Simulation summary

| crystal | space group | system | lab value | theory | result |
|---|---|---|---|---|---|
| MgGa2Se4 | P-42m | - | MgGa2Se4 (defect chalcopyrite-like, tetragonal, I-4): band gap 2.96 eV (powder, 300 K, UV-Vis-NIR diffuse reflectance) | HISS | calculated min. direct gap 2.649 eV |
| Ge8 S3 Se1 Te4 | #166 | - | - | HSE06 | calculated min. direct gap 0.498 eV; harmonic average of the effective mass of holes over crystal directions 0.045 mₑ |
| F6 Hf1 K1 Tl1 | #149 | - | - | LDA | calculated min. direct gap 4.736 eV |
| Ca1 Mg2 N1 Sb1 | #123 | - | - | HSE06 | calculated min. direct gap 0.665 eV |
| Cl3 Si1 | #148 | at 6 gigapascals | - | HSE06+D3 | calculated min. direct gap 6.279 eV |
| ScAlN2 | P3m1 | -2.25% uniaxial strain along [11-20] | - | r2SCAN | calculated min. direct gap 3.461 eV |
| BeCd3S2Te2 | Cm | - | - | HSE06 | calculated min. direct gap 1.627 eV |
| Ba1 Cu2 Ge1 S4 | #152 | (0001) plane strained biaxially by -0.8% | unstrained Ba1 Cu2 Ge1 S4 (P3121): band gap 2.49 eV (UV-vis diffuse reflectance) | HSE06 | calculated min. direct gap 2.444 eV |
| Ag2B2SeTe3 | C2 | - | - | r2SCAN | calculated min. direct gap 1.360 eV |
| Ir1 Rb1 S2 | #166 | - | - | HSE06 | calculated min. direct gap 2.472 eV |
| Cd1 S3 Se1 Zn3 | #160 | at the lattice parameters of MgZn3S3Se | - | TASK | calculated min. direct gap 2.921 eV |
| Hg2 S3 Se1 Zn2 | #1 | - | - | r2SCAN+rVV10 | calculated min. direct gap 1.172 eV |
| Ag1 Cs3 K2 Sb2 | #166 | (0001) plane strained biaxially by -4.5% | - | PBEsol | calculated min. direct gap 1.530 eV |
| Ca6 O8 Sn1 | #225 | at 3 gigapascals | - | HSE06 | calculated min. direct gap 5.025 eV |
| Cd1 Cu2 Ge1 Te4 | #121 | +1.6% [001] uniaxial strain | - | ωB97X | calculated min. direct gap 4.668 eV |
| Ga1 N2 Y1 | #115 | - | - | CAM-B3LYP | calculated min. direct gap 5.872 eV |